When Ni2Fe3Mn3 in P4mm, No. 99 is calculated with SevenNet-0 (machine-learned potential), the C44 is 163.8 GPa and the ν (Hill average) is 0.346.
We ran LDA on delafossite copper indium oxide in R-3m, No. 166 and found that its average volume per atom is 13.4 Å³/atom. Measurements on it find a volume of 13.60 Å³/atom (diffraction).
When a sheet of CrAgP2Se6 is calculated with PBEsol, the largest single-site spin moment (m_max) is 2.680 μ_B.
We ran PBE on Lu4Co7Ni3Ga4 in R-3m and found that its average volume per atom is 14.6 Å³/atom.
When NbTa2N3 in Cm, No. 8 (-2.4% biaxial strain in the (001) plane) is calculated with PBE, the unit-cell parameter a is 7.541 Å, the length of lattice vector b is 2.884 Å, the length of lattice vector c is 5.956 Å, the crystal density is 13.00 g/cc, the mean nearest-neighbour (NN) spacing is 2.183 Å and the minimum first-shell coordination distance d_min of Ta is 2.179 Å.
When h-boron nitride (+1% uniaxial strain along [1-100]) is calculated with vdW-DF-cx (remark: doubtful), the hole effective mass (harmonic mean over directions) is 0.919 m₀.
We ran r2SCAN+rVV10 on SbBN2 in Cmm2, No. 35 and found that its average volume per atom is 12.3 Å³/atom.
When boron subphosphide (B6P) in R-3m, No. 166 (+2% biaxial strain in the (10-10) plane) is calculated with GLLB-SC, the computed direct gap Eg,dir is 3.776 eV.